Calculated properties

With MACE-MPA-0+D3(BJ) (machine-learned potential), we obtain for HgBrI (Cmc21) (at 2 GPa) (remark: doubtful) a volume of 30.0 Å³/atom.

With r2SCAN meta-GGA, we obtain for SrIr3Al2 (P6/mmm) a volume of 17.6 Å³/atom.

Calculations on BeSe4Zn3 (P-43m) (-3% uniaxial strain along [001]) with r2SCAN meta-GGA yield a volume of 21.1 Å³/atom.

With WC, we obtain for B3Ru2 (P63/mmc) a volume of 9.3 Å³/atom. Experimentally, B3Ru2 (P63/mmc) has a volume of 9.36 Å³/atom (diffraction).